DFT results

formula  space group  system  functional  remark  result  lab value
Cs2CaH2F2  I4/mmm  at 4 GPa  optB88-vdW  -  mean atomic volume 20.0 A^3/atom  -
Au2Al2Se3Te  C2  at 4 GPa  GGA-PBEsol  -  lowest zone-center optical phonon frequency (negative if imaginary) 46.00 1/cm  -
LuScSe2BrCl  Pmm2  -  DFT-LDA  -  lowest zone-center optical phonon frequency (negative if imaginary) 53.09 1/cm  -
orthorhombic Ca$_{2}$RbCl$_{5}$  Immm, no. 71  +3.6% shear deformation between [010] and [100]  WC  -  theoretical E$_{gap}$ 4.73 eV  -
monoclinic InSc$_{2}$Y$_{3}$N$_{6}$  C2/m, no. 12  under uniaxial strain of +3.6% in the [010] direction, other dimensions fixed  GGA-PBEsol  -  lowest zone-center optical phonon frequency (negative if imaginary) -158.6 1/cm  -
TiIrRuGe  I-4m2  on the lattice of TiIrCoGe  r²SCAN  -  average nearest-neighbor distance 2.625 Å; average distance from the Ru site to its 12 nearest neighbors 2.663 Å  -
tetragonal AgCeO  P4/nmm, no. 129  -  MACE-MPA-0 (machine-learned potential)  -  lowest zone-center optical phonon frequency (negative if imaginary) 55.31 1/cm  -
Ag2In2SnSb  P-4m2  -  HSE  -  formation energy per atom 0.03 eV per atom  -
orthorhombic Ti$_{2}$HfO  Cmmm, no. 65  -  GGA-PBEsol  -  mean atomic volume 14.2 A^3/atom  -
trigonal ZnPb$_{2}$Se$_{2}$Te  P$\bar{3}$m1, no. 164  with the lattice vectors of Pb$_{2}$CdSe$_{2}$Te  r²SCAN  without LO-TO splitting  highest-frequency Γ mode without LO–TO splitting 142 1/cm  -
Cd6STe5  C222  -  GGA-PBEsol  -  conduction-band effective mass 0.06 m_0  -
orthorhombic AlGa$_{2}$B$_{2}$N$_{5}$  Imm2, no. 44  under an applied pressure of 4 GPa  rVV10  -  lowest zone-center optical phonon frequency (negative if imaginary) 152.4 1/cm  -
orthorhombic nickel monoboride  Cmcm, no. 63  under uniaxial strain of -1.5% in the [010] direction  HISS  -  theoretical E$_{gap}$ 0.00 eV  unstrained NiB (Cmcm): band gap 0 eV (metallic, no gap)
cubic CoIrMnGe  F$\bar{4}$3m, no. 216  under an applied pressure of 12 GPa  r²SCAN  -  a 5.827 Å; volumetric mass density 12.71 g/cm³; average nearest-neighbor distance 2.523 Å  -
VPd2  Immm  -1.6% uniaxial strain along [001]  AM05  -  electronic DOS in a window of about ±0.2 eV centered on the Fermi energy 0.817 states/eV per atom; average band velocity magnitude at E$_{F}$ 4.085 10⁵ m/s; ΔE vs. the undeformed cell 2.644 meV per atom; stress along the uniaxial loading direction (positive for tension) -3.851 GPa  -
Sr2NF  Fd-3m  -  r2SCAN+D3(BJ)-ATM  doubtful  hole effective mass (harmonic mean over directions) 5.522 m_0  -
tetragonal CoZn$_{3}$N  P4/mmm, no. 123  -  SCAN+rVV10  -  mean atomic volume 12.3 A^3/atom  -
Sr2PbSnO  P4/mmm  -  r²SCAN  -  formation energy per atom -1.32 eV per atom  -
Na3Ba2CaP2Bi  Amm2  -  r2SCAN+D4  without LO-TO splitting  highest-frequency Γ mode without LO–TO splitting 222 1/cm  -
orthorhombic BeCd$_{3}$SeTe$_{3}$  Pmm2, no. 25  -  HSE  -  volumetric mass density 5.568 g/cm³; average nearest-neighbor distance 2.563 Å; a 4.363 Å; unit-cell parameter b 8.768 Å; lattice parameter c 6.300 Å; average distance from the Cd site to its 4 nearest neighbors 2.770 Å  -
monoclinic Cu$_{2}$SbAsS$_{8}$  C2, no. 5  -  r2SCAN+D3(BJ)  -  lowest zone-center optical phonon frequency (negative if imaginary) 53.28 1/cm  -
orthorhombic ordered Ca$_{4}$NSbTe$_{0.5}$Se$_{0.5}$  Amm2, no. 38  -  r2SCAN0  -  theoretical direct band gap 2.753 eV  -
tetragonal BiAgSr  I4$_{1}$md, no. 109  -  HSE  -  mean atomic volume 31.8 A^3/atom  BiAgSr (P63/mmc): volume 29.10 Å³/atom (diffraction)
CaHg2Zn2Se5  I-4m2  -  PET-OMAD-S (machine-learned potential)  -  formation energy per atom -0.66 eV per atom  -